We ran r2SCAN on BaCuZn₂ [R-3m] and found that its volume per atom is 23 Å³ per atom.

When La₂U₂Se₉ [Pmma] is calculated with r2SCAN+rVV10, the volume per atom is 25 Å³ per atom. When it is measured, the volume is 25.22 Å³/atom (100 K, diffraction).

When CeNiAsO [P4/nmm] is calculated with r2SCAN, the volume per atom is 16 Å³ per atom.

When FeSn₄ [P4/mmm] is calculated with r2SCAN, the volume per atom is 24 Å³ per atom.

When C11H14O3S2 [P21] is calculated with r2SCAN+rVV10, the volume per atom is 10 Å³ per atom.

We ran r2SCAN+U on ScInMo₂O₈ [P-3m1] and found that its volume per atom is 18 Å³ per atom.

When C₃S₈ [P-1] is calculated with r2SCAN+rVV10, the volume per atom is 20 Å³ per atom. In experiments on C3S8 (P-1), the volume is 20.98 Å³/atom (diffraction).

When KLiPuBr₆ [P-31c] is calculated with r2SCAN+rVV10, the volume per atom is 33 Å³ per atom.

We ran r2SCAN+rVV10 on Mn2CrTe4 [Imma] and found that its volume per atom is 26 Å³ per atom.

When Rb₂Li₂ZrO₄ [C2/m] is calculated with r2SCAN, the volume per atom is 14 Å³ per atom.

We ran r2SCAN on NaP3O8 [C2/m] and found that its volume per atom is 11 Å³ per atom.

When Pd₃Se₈ [R-3] is calculated with r2SCAN, the volume per atom is 22 Å³ per atom.

We ran r2SCAN on Zn₁₁GaSn [C2/m] and found that its volume per atom is 16 Å³ per atom.

When Au₅ZnSb [P4/mmm] is calculated with r2SCAN, the volume per atom is 19 Å³ per atom.

When Li₃IBr₂ [Cc] is calculated with r2SCAN+rVV10, the volume per atom is 27 Å³ per atom.

We ran r2SCAN on Au2AlSn2 [Cmc21] and found that its volume per atom is 24 Å³ per atom.